DFT results

| Formula | Space group | System | Functional | Result | observed |
|---|---|---|---|---|---|
| Ni2Fe7 | No. 164 | double counting: fixed, kelvin: 600 | r2SCAN+DMFT at 600 K with a fixed double counting, paramagnetic | paramagnetic DMFT band gap 0.0 eV | - |
| Mo3Mn2MgO12 | No. 13 | - | r2SCAN+U | theoretical VBM–CBM gap 1.75 eV | - |
| β-lead fluoride | - | - | r2SCAN+rVV10 | V/N 17.1 A^3/atom | volume 17.38 Å³/atom (diffraction) |
| Y3AsTe2 | No. 12 | - | r2SCAN+rVV10 | calculated density 6.01 g/cm3; signed distance to the hull of all other phases (positive above) 12 meV per atom; cohesive energy per atom 5.22 eV per atom; total density of states (TDOS) at EF 0.40 per eV per atom | - |
| HfY3N4 | No. 65 | - | r2SCAN meta-GGA | particle elongation (Gibbs–Wulff construction) 1.03; particle flatness (Wulff model) 1.01; fractional area of the dominant set of symmetry-equivalent faces on the Wulff polyhedron 67 %; weighted surface energy of the Wulff shape 1.239 J m⁻²; formation energy of a 5-nanometer particle -1.812 eV per atom; sphericity of the Wulff shape 0.81 | - |
| CuIn32As7P24 | Cmm2 | (001) surface | r2SCAN+rVV10 | γ_surf 1.01 J m⁻² | - |
| Au4Tl3Sn4 | Immm | - | r2SCAN meta-GGA | shear modulus G 12 GPa; Young's modulus E 33 GPa | - |
| DyCoSn | Pnma | - | r2SCAN+rVV10 | shear modulus G 51 GPa; Young's modulus E 126 GPa | - |
| IrBiSb | P21/c | - | r2SCAN meta-GGA | magnetic moment 0.00 μB per atom | - |
| MgBaTe2 | No. 62 | - | r2SCAN+rVV10 | calculated density 4.98 g/cm3; signed distance to the hull of all other phases (positive above) 37 meV per atom; cohesive energy per atom 3.80 eV per atom | - |
| AgMg2GaTe4 | I-42m | (110) surface | r2SCAN meta-GGA | γ_surf 0.33 J m⁻² | - |
| double perovskite tricalcium tungstate | - | - | HSEsol | theoretical VBM–CBM gap 4.75 eV | band gap 3.6 eV (powder, diffuse reflectance) |
| InHf2B | No. 194 | - | r2SCAN meta-GGA | calculated density 10.55 g/cm3; signed distance to the hull of all other phases (positive above) 60 meV per atom; cohesive energy per atom 5.84 eV per atom; total density of states (TDOS) at EF 0.48 per eV per atom | - |
| SrSeO3 | P21/m | - | HSE06 with spin-orbit coupling where it matters, over all directions | average electron effective mass 1.73 m0 | - |
| Mg3V2O8 | Cmce | Si on V's site | the study of a defect in DD-RSH-CAM (with r2SCAN's lattice and size correction) | donor level below the CBM (DD-RSH-CAM) 5.15 eV; defect acceptor level above the VBM (DD-RSH-CAM) 2.86 eV; deepest defect level from the nearest band edge (DD-RSH-CAM) 2.86 eV | - |
| ScInS3 | I41/amd | - | a fit to the RPA's screening (on r2SCAN's bands) | inverse screening length 1.24 Å⁻¹ | - |